Computed values

Calculations on Y2PtAg (Fm-3m) with PBEsol yield a mean atomic volume of 22 Å³/atom.
Calculations on MoONCl (P21/m) with r2SCAN+D4 yield a mean atomic volume of 18 Å³/atom.
Calculations on Y2NbRu3 (Cmmm) with r²SCAN yield a mean atomic volume of 18 Å³/atom.
Experimentally, YB2 (P6/mmm) has a volume of 12.12 Å³/atom (diffraction). With r2SCAN+rVV10, we obtain for AlB2-type YB2 (P6/mmm) a mean atomic volume of 12 Å³/atom.
Calculations on IOCl (P21) with r2SCAN+rVV10 yield a mean atomic volume of 24 Å³/atom.
With r²SCAN, we obtain for Li8HfO6 (R-3) a mean atomic volume of 9 Å³/atom.
With r2SCAN+rVV10, we obtain for RbRh2P2 (I4/mmm) a mean atomic volume of 21 Å³/atom.
With r²SCAN, we obtain for LiPtIn2 (Fm-3m) a mean atomic volume of 18 Å³/atom.
Calculations on Li6Zr2Pt4Cd3 (I4/mmm) with PBEsol yield a mean atomic volume of 16 Å³/atom.
Calculations on Sb2Po2Te (P-3m1) with r2SCAN+rVV10 yield a mean atomic volume of 34 Å³/atom.
In the lab, Y2O3 (Ia-3) shows a volume of 14.87 Å³/atom (diffraction). Calculations on Y2O3 (Pbcn) with r²SCAN yield a mean atomic volume of 14 Å³/atom.
Calculations on Li2PbZrF8 (I-4) with r²SCAN yield a mean atomic volume of 12 Å³/atom.